## α-NiS (P63/mmc)
PBEsol results
density of states N(E) averaged over approximately E_F ± 0.2 eV: 0.645 states/eV per atom
⟨v_F⟩: 3.448 10⁵ m/s

## ordered MgSe0.75S0.25 (#215)
PBEsol results
computed VBM–CBM gap: 2.62 eV

## Hf3Al3C5 (P63/mmc)
MS2 results
computed VBM–CBM gap: 0.00 eV

## YScIn2N4 (#166)
MACE-MPA-0 (machine-learned potential) results
modulus of rigidity (Hill average): 75.56 GPa
Young's modulus (Voigt–Reuss–Hill average): 191.2 GPa
second-order elastic constant C11: 284.7 GPa
second-order elastic constant C12: 94.81 GPa
second-order elastic constant C13: 67.81 GPa
second-order elastic constant C33: 209.5 GPa

## rock-salt NbC (Fm-3m)
PBEsol results
compression modulus: 321 GPa
measured: bulk modulus = 296 GPa

## YEr3V4O16 (C222)
PBE+U results
cell volume per atom: 13.5 A^3/atom

## WMo2Si6 (#21), +1.6% axial strain along [010] at fixed cross-section
TPSS results
strain-induced change in total energy: 4.502 meV per atom
uniaxial tensile stress (negative in compression): 6.696 GPa

## Si2CGe (P3m1), +1% biaxial strain in the (0001) plane
PBEsol results
(0001) out-of-plane strain: -0.374 %

## GdRu2Ge2 (I4/mmm), on the lattice of GdFe2Ge2
r²SCAN results
remark: doubtful
spin polarisation in the vicinity of the Fermi level: -4.92 %

## anti-CdCl2-type cesium oxide, biaxial ε_∥ = +2%, (0001) plane
PBEsol results
computed minimum vertical band gap: 1.467 eV
measured: unstrained Cs2O (R-3m): smallest direct gap = 2.2 eV (powder, 4.2 K, optical absorption)

## Sr2GaSbO6 (#127)
vdW-DF-cx results
hole conductivity effective mass (directional harmonic mean): 1.352 mₑ

## NiFe2 (#225)
PBEsol results
remark: without LO-TO splitting
highest optical phonon frequency at Γ: 274 cm-1

## TaNbW2Al12 (Pmmm)
PBEsol results
formation enthalpy: -0.24 eV per atom

## ordered AlAs0.5Sb0.5 (#115), -3% axial strain along [100] at fixed cross-section
GW (G0W0 from PBEsol) results
computed minimum vertical band gap: 1.077 eV

## Zn2TiGeO6 (#146)
MACE-MPA-0 (machine-learned potential) results
modulus of rigidity (Hill average): 82.83 GPa
Young's modulus (Voigt–Reuss–Hill average): 215.3 GPa
second-order elastic constant C11: 330.4 GPa
second-order elastic constant C12: 148.1 GPa
second-order elastic constant C13: 104.8 GPa
second-order elastic constant C33: 260.7 GPa

## Ca2TiSnO6 (#25)
MACE-MPA-0 (machine-learned potential) results
remark: without LO-TO splitting
highest optical phonon frequency at Γ: 744 cm-1